formula & space group & case & measured & functional & remark & result \\
\hline
MoMnSc$_{2}$O$_{6}$ & R3 & - & - & PET-OMat-S (machine-learned potential) & without LO-TO splitting & highest zone-center phonon 608 cm-1 \\
hexagonal Ga2S3 & P61 & - & Ga2S3 (monoclinic, Cc): band gap 3.05 eV (single crystal, 300 K, thermoreflectance) & PBEsol & - & calculated band gap 1.62 eV \\
HfBa$_{2}$OS$_{3}$ & Immm & biaxially strained by +0.5% in the (001) plane & - & HSE06 & - & calculated band gap 2.64 eV \\
low-temperature monoclinic BiBaO$_{3}$ & P2$_{1}$/c & +3% (001) biaxial strain, out-of-plane dimension fixed & - & r²SCAN & - & calculated smallest direct gap 1.089 eV \\
GeSi5 & C222 & +1.5% biaxial strain in the (001) plane & - & GFN1-xTB (tight binding) & - & volume 22.7 Å³/atom \\
KLaSeTe & R3m & in the LaTlSeTe lattice & - & HSE06 & - & bulk modulus 31 GPa \\
MoZr$_{2}$Si$_{2}$ & P4/mbm & +3.6% [110]/[001] shear strain & - & PBEsol & - & density of states within about 0.2 eV of the Fermi level 0.363 states/eV per atom; energy relative to the unstrained cell 9.540 meV/atom; shear stress 5.038 GPa \\
BiSr$_{2}$PO$_{6}$ & Cmc2$_{1}$ & - & - & PBEsol & - & formation energy -2.58 eV/atom \\
Ni$_{3}$PtFe$_{3}$Mn & Imm2 & biaxially strained by +1% in the (001) plane & - & r²SCAN & - & lattice constant a 3.746 Å; lattice constant b 3.763 Å; lattice constant c 13.97 Å; density 10.01 g/cm³; mean distance to the nearest neighbour 2.528 Å; shortest distance from Fe to its first shell of neighbours 2.501 Å \\
CdCo$_{3}$Ca$_{2}$ & R$\bar{3}$m & all spins aligned parallel & - & PBEsol & - & magnetic moment 0.56 μB/atom \\
AsO$_{2}$ & I4$_{1}$/amd & - & - & LDA & - & density of states within about 0.2 eV of the Fermi level 0.321 states/eV per atom \\
ScAuO$_{2}$ & R$\bar{3}$m & - & - & PBEsol+U & - & hole mass (harmonic mean over directions) 0.341 m_e; shear modulus (Hill average) 44.07 GPa; Young's modulus (Hill average) 120.4 GPa; elastic constant C11 210.9 GPa; elastic constant C12 76.59 GPa \\
Pd2AgSn & P4/mmm & - & - & HSE06 & without LO-TO splitting & highest zone-center phonon 188 cm-1 \\
TaZr$_{2}$S$_{5}$Te & Cm & biaxially strained by +1% in the (001) plane & - & rVV10 & - & volume 24.0 Å³/atom \\
L12 Co$_{3}$Pt & - & - & - & LDA & - & volume 11.4 Å³/atom \\
Co2Ag2CuNi & C2/m & - & - & PBEsol & without LO-TO splitting & highest zone-center phonon 275 cm-1 \\